Computed values

According to r2SCAN+rVV10, Zn2SiO5 (Imm2) has a bulk modulus B of 103 GPa.

At the r²SCAN level, AgPtPS2 (No. 36) shows a bulk modulus B of 110 GPa.

According to r2SCAN+rVV10, K3Nb2S11 (No. 15) has a bulk modulus B of 18 GPa.

According to r2SCAN+rVV10, Zr2GaSb3 (No. 115) has a bulk modulus B of 101 GPa.

At the r2SCAN+rVV10 level, Ta2Se3 (No. 11) shows a bulk modulus B of 86 GPa.

At the r2SCAN+rVV10 level, AlHF2 (No. 15) shows a bulk modulus B of 47 GPa.

At the GGA-PBEsol level, Co2NiGe2 (No. 51) shows a bulk modulus B of 201 GPa.

According to r²SCAN, Zr3TiC4 (Cmmm) has a bulk modulus B of 234 GPa.

According to r2SCAN+rVV10, PbSnTe2 (No. 166) has a bulk modulus B of 46 GPa.

At the r²SCAN level, Nb3As (Pm-3n) shows a bulk modulus B of 188 GPa.

According to r²SCAN, Y4TeS3 (P63/mmc) has a bulk modulus B of 88 GPa.

According to r²SCAN, MgIrGe (No. 62) has a bulk modulus B of 144 GPa.

At the r²SCAN level, V3W (No. 65) shows a bulk modulus B of 223 GPa.

According to r2SCAN+U, Th2S3-type Ti2O3 (Pnma) has a bulk modulus B of 209 GPa. When it is measured, the bulk modulus is 258.3 GPa (powder, synchrotron X-ray diffraction under pressure).

According to r²SCAN, Cd2SiAs4 (No. 62) has a bulk modulus B of 52 GPa.

At the r2SCAN+rVV10 level, ordered Hf0.125Ti0.875N (No. 225) shows a bulk modulus B of 296 GPa.

At the r²SCAN level, potassium orthotungstate (No. 139) shows a bulk modulus B of 92 GPa.

At the r²SCAN level, Zr2TaC2 (No. 47) shows a bulk modulus B of 212 GPa.

At the r2SCAN+rVV10 level, Li2Ga7 (Cm) shows a bulk modulus B of 56 GPa.

At the r2SCAN+rVV10 level, PbGe7 (No. 215) shows a bulk modulus B of 63 GPa.

According to r2SCAN+rVV10, wolframite-type manganese(II) molybdate has a bulk modulus B of 137 GPa.

At the r2SCAN+rVV10 level, MgCdTeSe (R3m) shows a bulk modulus B of 45 GPa.

According to r2SCAN+rVV10, La3HgO (Imma) has a bulk modulus B of 72 GPa.

According to r2SCAN+rVV10, ZrGe2O6 (No. 162) has a bulk modulus B of 240 GPa.

At the r2SCAN+U level, Ca3Ni4Mn(SO4)8 (C2/m) shows a bulk modulus B of 72 GPa.

According to r²SCAN, Nb3Zn3N (No. 227) has a bulk modulus B of 185 GPa.

According to r2SCAN+rVV10, Dy3ZrN4 (Cmmm) has a bulk modulus B of 203 GPa.

At the r²SCAN level, BaTi2As2O (No. 123) shows a bulk modulus B of 79 GPa.

According to r²SCAN, Na2CuP (Cmcm) has a bulk modulus B of 38 GPa.

According to r2SCAN+rVV10, Rb2AgAu3I8 (No. 15) has a bulk modulus B of 16 GPa.

At the r²SCAN level, LiMgAg3 (No. 11) shows a bulk modulus B of 67 GPa.

According to r²SCAN, ErCuW2O8 (P-1) has a bulk modulus B of 103 GPa.